Simulation summary

Within HSE06@PBE, tetragonal HfZr2GeO8 (space group #115) (P = 10 GPa) is found to have a computed lowest direct bandgap of 2.499 eV. Within HSE06@PBE, hexagonal Li3P (space group P63/mmc) is found to have a computed lowest direct bandgap of 2.873 eV. hexagonal InTe (space group #187) was studied in HSE06@PBE, where its computed lowest direct bandgap equals 0.720 eV. As measured, InTe (tetragonal TlSe-type, I4/mcm) has a band gap of 0.4 eV (77 K, scanning tunnelling spectroscopy). Within GW (G₀W₀@PBE), tetragonal HfZrO4 (space group #115) ([001], [110] shear strain component = +6.75%) is found to have a computed lowest direct bandgap of 6.033 eV. rhombohedral Bi2Te2Se (space group #166) (-1% isotropic strain within the (0001) plane) was studied in PBE0@PBE, where its computed lowest direct bandgap equals 0.832 eV. Experimentally, unstrained Bi2Te2Se (tetradymite, rhombohedral, R-3m) has a band gap of 0.26 eV (powder, 300 K, diffuse reflectance FT-IR). Li2TaNbO6 (space group R-3) (+1.6% uniaxial strain along [1-100]) was studied in HSE06@PBE, where its computed lowest direct bandgap equals 4.792 eV. monoclinic Ge3Si3N8 (space group #5) (uniaxial [001] strain of -1.5%) was studied in HSE06@PBE, where its computed lowest direct bandgap equals 4.441 eV. Within BLYP, 2H-SiC (space group #186) ([1-100], [0001] shear strain component = +0.75%) is found to have a computed lowest direct bandgap of 4.104 eV. Experiment gives unstrained SiC (cubic, F-43m) a smallest direct gap of 6.0 eV (300 K). Tl2SiSe3 (space group P-1) was studied in HSE06, where its computed lowest direct bandgap equals 2.208 eV. Within HSE06@PBE, rhombohedral InAlO3 (space group #160) is found to have a computed lowest direct bandgap of 3.866 eV. An atomically thin sheet of HfSn2S5Se (strained +1.2% along both in-plane axes) was studied in PBEsol, where its computed lowest direct bandgap equals 0.941 eV. orthorhombic WMoO6 (space group #35) (uniaxial [010] strain of +1.5%) was studied in HSE06@PBE, where its computed lowest direct bandgap equals 2.939 eV.